When La2Zr2O7 (Fd-3m) is measured, a = 10.807 Å (polycrystal, X-ray diffraction). lanthanum zirconate pyrochlore was studied in LAK, where its lattice parameter along the a axis equals 10.909 angstrom.